Q: What does r2SCAN give for Cs3SiF7 (P4/mbm)?
A: The volume per atom is 19 Å³/atom.
Measurements on Cs3SiF7 (P4/mbm) find a volume of 19.35 Å³/atom (diffraction).

Task: estimate the r²SCAN+U result for triclinic VP2O7 (P-1).
Answer: volume per atom 14 Å³/atom
When VP2O7 (P-1) is measured, the volume is 13.61 Å³/atom (293 K, diffraction).

Q: What does r2SCAN give for orthorhombic intermetallic CaLaAu10 (Pmmm)?
A: The volume per atom is 21 Å³/atom.

Task: estimate the r2SCAN result for monoclinic NiRuSb6 (nickel ruthenium antimonide) (C2/m).
Answer: volume per atom 25 Å³/atom

Q: What does r2SCAN give for monoclinic intermetallic BaSr6Ag2 (C2/m)?
A: The volume per atom is 49 Å³/atom.

Q: What does r2SCAN give for tetragonal intermetallic Ti4MnRu3 (P4/mmm)?
A: The volume per atom is 14 Å³/atom.

Q: What does r²SCAN+rVV10 give for tetragonal Rb2ReOCl5 (I4mm)?
A: The volume per atom is 26 Å³/atom.

Q: What does r²SCAN+rVV10 give for rhombohedral CsAtCl6 (R-3m)?
A: The volume per atom is 32 Å³/atom.